hematite (iron(III) oxide)
functional: GGA-PBE
remark: doubtful: the run may have ended in a false, metastable or unconverged electronic or spin state
calculated band gap: 0.4 eV
observed: band gap = 2.5 eV (corundum, photoemission spectroscopy)

CsBrF6 in R-3, -0.75% uniaxial strain along [0001]
functional: PBE0@PBE
calculated band gap: 6.1 eV

gallium aluminum arsenide Ga2AlAs3 in P3m1, no. 156
functional: GGA-PBEsol
calculated band gap: 0.7 eV

diamond (carbon)
functional: HSEsol
calculated band gap: 5.3 eV
observed: band gap = 5.47 eV (diamond, undoped)

titanium niobium nitride TiNb2N3 in P-3m1, no. 164
functional: MS2
calculated band gap: 0.0 eV

cubic Rb3Bi in Fm-3m, on the lattice of Cs3Bi
functional: DFT-LDA
calculated band gap: 0.0 eV

Y2AsPO8 in I-4m2, no. 119
functional: GGA-PBEsol
calculated band gap: 4.2 eV

ZrSiC2 in P3m1, no. 156
functional: PBE0@PBE
calculated band gap: 2.6 eV

La-Zn-Sn compound LaZnSn in Ima2, no. 46, +1.6% strain along the [010] axis, no transverse cell relaxation
functional: revPBE
calculated band gap: 0.0 eV

ScAl3N4 in Cm
functional: r²SCAN
calculated band gap: 4.3 eV

Al3As2Sb in C2221
functional: GGA-PBE
calculated band gap: 1.3 eV

14H-silicon carbide in P3m1, no. 156, +1.6% strain along the [11-20] axis, no transverse cell relaxation
functional: GGA-PBEsol
calculated band gap: 1.6 eV
observed: unstrained SiC (phase not stated): band gap = 2.86 eV (298 K, one of two polymorphs)

cesium thallium fluoride CsTlF3 in Fm-3m, no. 225, +2% (001) biaxial strain, out-of-plane dimension fixed
functional: HSE06@PBE
calculated band gap: 2.9 eV

Cu5ZnO6 in Amm2
functional: GGA-PBE
calculated band gap: 0.0 eV

SrSnO3 in Imma, +1.5% biaxial strain in the (001) plane, other dimensions held
functional: HSE06@PBE
calculated band gap: 2.7 eV
observed: unstrained SrSnO3 (Pnma): band gap = 4.1 eV

indium lithium oxide InLiO in P4/mmm, no. 123, -1.5% (001) biaxial strain
functional: r²SCAN
calculated band gap: 0.0 eV